Benchmark for KTe2O6 (C2/m)

Volume
- calculated, r²SCAN: 14.57 Å³/atom
- measured: 14.34 Å³/atom (diffraction)